compound & symmetry & system & theory & remark & highest-frequency Γ mode without LO–TO splitting [1/cm] & observed \\
\hline
orthorhombic CuSi$_{2}$P$_{3}$ & Imm2, orthorhombic & - & GGA-PBEsol & without LO-TO splitting & 518 & - \\
orthorhombic SnCu$_{2}$Te$_{3}$ & Imm2, orthorhombic & biaxial ε$_{∥}$ = +0.8%, (001) plane & r²SCAN & without LO-TO splitting & 182 & - \\
fluorite-type PtSn2 & Fm-3m & +1.2% biaxial strain in the (110) plane & PET-OMAD-S (machine-learned potential) & without LO-TO splitting & 144 & - \\
tetragonal Zn$_{2}$Hg$_{2}$CdSe$_{5}$ & I$\bar{4}$m2, tetragonal & biaxial ε$_{∥}$ = -1%, (001) plane & r²SCAN & without LO-TO splitting & 218 & - \\
TiAs2O6Br2 & P-3 & - & HSE06+D3(BJ) & doubtful: the cells may differ in a second way, such as a distortion that only some of them made, so their differences needn't come from the stated change; without LO-TO splitting & 1018 & - \\
hexagonal GaTiB & P$\bar{6}$m2, hexagonal & biaxial ε$_{∥}$ = +0.5%, (0001) plane & r²SCAN & without LO-TO splitting & 624 & - \\
cubic AuCa$_{2}$Sb & Fm$\bar{3}$m, cubic & - & r²SCAN & without LO-TO splitting & 179 & - \\
hcp Fe & P63/mmc & - & GGA-PBEsol & without LO-TO splitting & 344 & - \\
zinc-blende BP & F-43m & -1.6% uniaxial strain along [001] & GFN1-xTB (tight binding) & without LO-TO splitting & 791 & unstrained BP (zinc blende, F-43m): highest zone-centre phonon 794 cm⁻¹ (300 K, Raman scattering) \\
tetragonal CuFeN & P4/nmm, tetragonal & at p = 12 GPa & HSE & without LO-TO splitting & 591 & - \\
hexagonal Ga$_{2}$PtRhTi$_{2}$ & P$\bar{6}$m2, hexagonal & biaxial ε$_{∥}$ = +1.6%, (0001) plane & GGA-PBEsol & without LO-TO splitting & 302 & - \\
Mo2Al & P-3m1 & - & HSE03 & without LO-TO splitting & 312 & - \\
Bi2O2Se & I4/mmm & +1% uniaxial strain along [100] & GGA-PBEsol & without LO-TO splitting & 428 & - \\
tetragonal AlInMgSe$_{4}$ & I$\bar{4}$, tetragonal & biaxial ε$_{∥}$ = +0.5%, (110) plane & GGA-PBEsol & without LO-TO splitting & 361 & - \\
orthorhombic CuAuAgSbSe$_{4}$ & P222, orthorhombic & at the lattice parameters of AgAuCuSbTe$_{4}$ & r²SCAN & without LO-TO splitting & 188 & - \\
rhombohedral AlMgScO$_{4}$ & R3m, rhombohedral & - & r²SCAN & without LO-TO splitting & 735 & AlMgScO4 (alloy, R-3m): highest zone-centre phonon 840 cm⁻¹ (polarised Raman scattering) \\